DFT results

## hexagonal diamond (C)
PET-MAD-S 1.6 (machine-learned potential) results
mean atomic volume: 5.7 A^3/atom
experiment: volume = 5.56 Å³/atom (diffraction)